Computed values

monoclinic ordered InTeBr0.5I0.5 [#8]
functional: r2SCAN+D3(BJ)
remark: without LO-TO splitting
highest zone-center phonon frequency: 233 cm-1

CoCuPd8 [Cmmm], at 3 GPa
functional: DFT (r2SCAN)
remark: without LO-TO splitting
highest zone-center phonon frequency: 245 cm-1

BeMgCd2Te4 [P-42m], +0.8% biaxial strain in the (001) plane
functional: DFT (r2SCAN)
remark: without LO-TO splitting
highest zone-center phonon frequency: 385 cm-1

orthorhombic Mo3Co [#71], [001] axis strained uniaxially by -0.5%
functional: DFT (r2SCAN)
remark: without LO-TO splitting
highest zone-center phonon frequency: 261 cm-1

tetragonal YOBr [#129], in the LaOBr lattice
functional: DFT (PBEsol)
remark: without LO-TO splitting
highest zone-center phonon frequency: 441 cm-1

tetragonal ordered Hg2Se0.5S0.5Po [#82]
functional: optB88-vdW
remark: without LO-TO splitting
highest zone-center phonon frequency: 216 cm-1

orthorhombic TiGeO4 [#65], in the HfGeO4 lattice
functional: DFT (r2SCAN)
remark: without LO-TO splitting
highest zone-center phonon frequency: 718 cm-1

tetragonal AlCu2Pt2 [#139], in the Co2Cu2Al lattice
functional: PET-OMat-S (machine-learned potential)
remark: without LO-TO splitting
highest zone-center phonon frequency: 416 cm-1

trigonal ZrLuY [#156]
functional: DFT (PBEsol)
remark: without LO-TO splitting
highest zone-center phonon frequency: 142 cm-1

L10 PtFe, pressurized to 6 GPa
functional: DFT-LDA
remark: without LO-TO splitting
highest zone-center phonon frequency: 253 cm-1

rhombohedral ordered In0.5Ga1.5NAs [#160]
functional: PET-MAD-S 1.6 (machine-learned potential)
remark: without LO-TO splitting
highest zone-center phonon frequency: 575 cm-1

trigonal Ga3Cu2 [#164], +2.25% axial strain along [0001] at fixed cross-section
functional: DFT (r2SCAN)
remark: without LO-TO splitting
highest zone-center phonon frequency: 205 cm-1

orthorhombic CdSrBaAs2 [#36], (001) biaxial strain, ε = -3%
functional: DFT (r2SCAN)
remark: without LO-TO splitting
highest zone-center phonon frequency: 192 cm-1

SiGe [I212121]
functional: DFT (PBEsol)
remark: without LO-TO splitting
highest zone-center phonon frequency: 472 cm-1
experiment: Si0.5Ge0.5 (diamond-type random alloy, Fd-3m): highest zone-centre phonon = 490 cm⁻¹ (film, 300 K, Raman scattering)

rhombohedral ordered Ga0.625Al0.375Sb [#160]
functional: DFT (r2SCAN)
remark: without LO-TO splitting
highest zone-center phonon frequency: 330 cm-1

hexagonal GaIr [#194]
functional: MACE-MPA-0 (machine-learned potential)
remark: without LO-TO splitting
highest zone-center phonon frequency: 271 cm-1

cubic InCu4Ca [#216]
functional: DFT (r2SCAN)
remark: without LO-TO splitting
highest zone-center phonon frequency: 249 cm-1

tetragonal Cd2GaZr [#139]
functional: DFT (r2SCAN)
remark: without LO-TO splitting
highest zone-center phonon frequency: 193 cm-1

monoclinic Au2InSb [#6], [010] axis strained uniaxially by -0.75%
functional: DFT (r2SCAN)
remark: without LO-TO splitting
highest zone-center phonon frequency: 142 cm-1

NbCr2C2 [R-3m], +0.75% uniaxial strain along [1-100]
functional: DFT (PBEsol)
remark: without LO-TO splitting
highest zone-center phonon frequency: 628 cm-1

triclinic CdAg2GeSe2S2 [#1]
functional: hybrid DFT (HSE06)
remark: without LO-TO splitting
highest zone-center phonon frequency: 367 cm-1

tetragonal SrC2 [#136]
functional: rev-vdW-DF2
remark: without LO-TO splitting
highest zone-center phonon frequency: 1884 cm-1
experiment: SrC2 (I4/mmm): highest zone-centre phonon = 1850 cm⁻¹ (powder)

hexagonal RhSrP [#187]
functional: DFT (r2SCAN)
remark: without LO-TO splitting
highest zone-center phonon frequency: 291 cm-1

orthorhombic TaSi2 [#70]
functional: hybrid DFT (HSE06)
remark: without LO-TO splitting
highest zone-center phonon frequency: 453 cm-1